When hexagonal InGaTe₃ [P6₃/mmc] is calculated with GGA-PBEsol (remark: without LO-TO splitting), the highest zone-center phonon frequency is 210 cm-1.

When In6AlP5As2 [I4mm] is calculated with PET-OMAD-S (machine-learned potential) (remark: without LO-TO splitting), the highest zone-center phonon frequency is 374 cm-1.

When a 2D form of ordered W₀.₅Mo₀.₅S₂ is calculated with PET-OMAD-S (machine-learned potential) (remark: without LO-TO splitting), the highest zone-center phonon frequency is 450 cm-1.

When cubic hafnium(IV) silicate [F4̄3m] (-2.4% (001) biaxial strain, out-of-plane dimension fixed) is calculated with GGA-PBE (remark: without LO-TO splitting), the highest zone-center phonon frequency is 1132 cm-1. Experimentally, unstrained HfSiO4 (I41/amd) has a highest zone-centre phonon of 1018 cm⁻¹ (Raman spectroscopy).

When trigonal titanium(IV) carbide [P3m1] is calculated with PET-OMat-S (machine-learned potential) (remark: without LO-TO splitting), the highest zone-center phonon frequency is 1020 cm-1.

We ran PET-OMAD-S (machine-learned potential) on W2ReO9 [Cmmm] (remark: without LO-TO splitting) and found that its highest zone-center phonon frequency is 931 cm-1.

When cubic ordered Sn₀.₃₇₅Si₀.₆₂₅ [P4̄3m] (uniaxial strain ∥ [111]: +1.2%) is calculated with MACE-MPA-0 (machine-learned potential) (remark: without LO-TO splitting), the highest zone-center phonon frequency is 364 cm-1.

We ran rigid-ion Morse (force field) on tetragonal CaZnO₂ [P4̄m2] ((001) in-plane biaxial strain of +1.5%) (remark: doubtful: it relaxed to a cell whose proportions differ from the given one's by over 8%; without LO-TO splitting) and found that its highest zone-center phonon frequency is 570 cm-1.